Computed values

crystal & symmetry & method & atomic volume [Å³/atom] & experiment \\
\hline
SnHg2Dy2 & P4/mbm, no. 127 & DFT (PBEsol) & 24.6 & - \\
CdBaSbF & P4/nmm, no. 129 & r2SCAN+rVV10 & 25.5 & volume 25.53 Å³/atom (200 K, diffraction) \\
Ba9Nb2O24P4 & P-3m1, no. 164 & DFT (r2SCAN) & 15.6 & - \\
titania-B & - & DFT (r2SCAN) & 11.9 & TiO2 (P42/mnm): volume 10.39 Å³/atom (300 K, diffraction) \\
BeCuGe3As5 & P1, no. 1 & DFT (r2SCAN) & 21.0 & - \\
Cd2(AsO4)F & C2/c & DFT (r2SCAN) & 14.2 & volume 14.01 Å³/atom (diffraction) \\
CdKGeAs2 & P-1, no. 2 & r2SCAN+rVV10 & 25.9 & volume 26.13 Å³/atom (173 K, diffraction) \\
NaBa3S3Cl & R3m & DFT (r2SCAN) & 33.0 & - \\